First-principles data

[MACE-MPA-0 (machine-learned potential)] Ti2CGe MAX phase, +1.5% biaxial strain parallel to (10-10): volume = 13.7 Å³ per atom
[PBEsol] hexagonal ordered SrZnGe0.5Sn0.5 (space group P-6m2, #187): elastic stiffness constant C33 = 49.72 GPa, elastic stiffness constant C44 = 31.97 GPa, ν_H = 0.216, longitudinal sound velocity v_l (polycrystalline) = 4.053 km s⁻¹, v_t (polycrystal) = 2.438 km s⁻¹, θ_D^el = 272.6 K
[HSE06] CuAu-ordered InCuS2, -1.5% biaxial strain parallel to (110) (remark: without LO-TO splitting): highest optical phonon frequency at Γ = 313 1/cm [lab value: unstrained InCuS2 (I-42d): highest zone-centre phonon 328 cm⁻¹ (infrared spectroscopy)]
[PET-OMat-S (machine-learned potential)] tetragonal Al2SrS4 (space group I422, #97): frequency of the lowest Γ-point optical mode (negative values denote imaginary frequencies) = 57.18 1/cm
[PET-OMat-S+D3(BJ) (machine-learned potential)] triclinic CdRbSbBr3Cl3 (space group P1, #1), uniaxial strain ε = +0.8% along [100]: elastic strain energy = 0.136 meV/atom, σ (uniaxial, tension positive) = 0.106 GPa
[PBEsol] trigonal TiWC2 (space group P31m, #157): calculated E_gap = 0.00 eV
[SG4] tetragonal SnHgK2Se4 (space group I-42m, #121), -1.5% biaxial strain parallel to (001): elastic strain energy = 2.016 meV/atom, mean biaxial stress (tension positive) = -0.756 GPa
[HISS] monoclinic ordered CaHf0.5Zr0.5As2 (space group P2/m, #10): DOS near E_F (about ±0.2 eV) = 0.052 states/eV per atom